crystal, symmetry, system, method, remark, result, experiment
Al5P2As3, Imm2, -, PBE0, -, computed min. direct gap 2.690 eV, -
tetragonal HfSnO₄, "P-42₁m, tetragonal", -, PBE0, -, computed electronic band gap 4.80 eV, -
tetragonal Co₄NiSn₁₀, "I4/mmm, tetragonal", -, GGA-PBEsol, -, E_f -0.17 eV per atom, -
corundum-type Cr₂O₃, -, -, GGA-PBEsol, -, computed electronic band gap 1.38 eV, band gap 3.3 eV (crystalline)
Sn2SSe3, -, sheet, HSE06 hybrid DFT, -, computed min. direct gap 1.561 eV, -
monoclinic AgGaSSe, "Pm, monoclinic", "biaxial ε∥ = -0.75%, (010) plane", PBE+D3(BJ), -, V/N 18.8 Å³ per atom, -
rhombohedral CaMgGe₂Si₂, "R3m, rhombohedral", -4.5% axial strain in the [1-100] direction, GGA-PBEsol, -, strain averaged over the two transverse directions 1.383 %, -
anatase (TiO₂), -, "biaxial ε∥ = -2%, (110) plane", PET-OMat-S (machine-learned potential), without LO-TO splitting, top zone-centre optical mode 620 1/cm, "unstrained TiO2 (anatase, I41/amd): highest zone-centre phonon 639 cm⁻¹ (powder, Raman)"
monoclinic InTaN₂O, "C2/m, monoclinic", -, GGA-PBEsol, -, unit cell dimension a 7.732 Å; unit cell dimension b 7.872 Å; lattice parameter c 5.377 Å; crystal density 9.317 g/cc; mean nearest-neighbor separation 2.055 Å; angle between the a and c axes of the conventional cell 132.2 deg, -
Nb2O5, I4/mmm, -, GGA-PBEsol, -, E_f -2.62 eV per atom, "Nb2O5 (α, P2/m): formation enthalpy -1902 kJ/mol (298 K)"
cubic Sr₂HfZrO₆, "Fm-3m, cubic", -, GGA-PBEsol, -, E_f -3.40 eV per atom, -
trigonal In₅GaN₆, "P3m1, trigonal", "+3% biaxial strain in (0001), no Poisson relaxation", GGA-PBEsol, -, mean nearest-neighbor separation 2.142 Å; minimum distance from N to its nearest neighbors 1.951 Å; d_max from N to its first coordination shell 2.209 Å, -
rhombohedral In₄AuSb₅, "R3m, rhombohedral", -, vdW-DF, -, density of electronic states g(E) within roughly 0.2 eV on either side of the Fermi level 0.486 states/eV per atom, -
YScGaN3, Imm2, at 5 GPa, GLLB-SC, -, electron effective mass 0.42 m_0, -
orthorhombic GeSnO₄, "Cmmm, orthorhombic", using the HfSnO₄ cell parameters, HSE06 hybrid DFT, -, computed min. direct gap 0.930 eV, -
rhombohedral Ge₃Si₃N₈, "R-3m, rhombohedral", -, GGA-PBEsol, -, computed electronic band gap 2.47 eV, -